Computed values

the study of adsorption in HSE06 (starting from r2SCAN's structures) run on Y5Ti3N8 in R-3m, (01-12) surface (remark: on one of two sides that nearly tie) finished: O adsorption energy (HSE06) = -0.733 eV
r2SCAN run on Mn3Ni12Sb in Im-3m, (110) surface finished: surface energy per unit area = 2.09 J/m²
the study of doping limits (r2SCAN, against HSE06's band edges) run on ZnCN2 in I-42d finished: n-type dopability limit below the conduction-band minimum (CBM) = 0.80 eV, p-type dopability limit above the valence band edge = 1.35 eV, larger of the n-type and p-type doping limits = 1.35 eV
r2SCAN+U run on GeMoO4 in I41md finished: compression modulus = 247 GPa
the study of a defect (r2SCAN, against HSE06's band edges) run on Ca4ZrN4 in P-1, yttrium incorporated on the calcium sublattice (Y_Ca) finished: mid-gap defect formation energy in the most favourable chemical-potential limit = -0.10 eV
r2SCAN+rVV10 run on Sm3ThAs4 in Cmmm finished: cell volume per atom = 26.2 Å^3/atom
r2SCAN+rVV10 run on DyBr2Cl in C2/m finished: volumetric mass density = 4.46 g/cm³, decomposition energy (negative if stable) = 14 meV per atom
r2SCAN+U run on Fe10O11 in P-1 finished: formation enthalpy = -1.47 eV/atom
HSE06 run on La4Ti3O12 in R-3 finished: net magnetization = 0.00 μB/atom
r2SCAN run on cobalt blue (CoAl2O4) finished: highest magnetic moment on any atom = 2.44 Bohr magnetons, saturation magnetic polarisation J_s = 0.00 T, min(E_non-FM) − E_FM = -17 meV per magnetic atom; vs lab value: ordered moment = 2.4 μB (spinel, powder, for Co, 1.6 K, zero-field 59Co NMR with measured hyperfine coupling)
r2SCAN run on CsTmSiS4 in P212121 finished: formation enthalpy = -1.66 eV/atom
r2SCAN run on ordered Mg0.5Zn0.5TiO3 in R3 finished: volumetric mass density = 4.56 g/cm³, decomposition energy (negative if stable) = 4 meV per atom, E_coh = 5.90 eV/atom
r2SCAN run on Pd12Cu6Ga in R-3 finished: compression modulus = 176 GPa
r2SCAN run on Pd12SnBi3 in P4/mmm finished: volumetric mass density = 12.38 g/cm³, decomposition energy (negative if stable) = 21 meV per atom, E_coh = 3.98 eV/atom, density of states at the Fermi energy = 0.69 per eV per atom
r2SCAN run on Sr4GeN4 in P21/c, (001) surface finished: surface energy per unit area = 0.76 J/m²
r2SCAN+rVV10 run on Pd7Se2 in P21/c finished: net magnetization = 0.00 μB/atom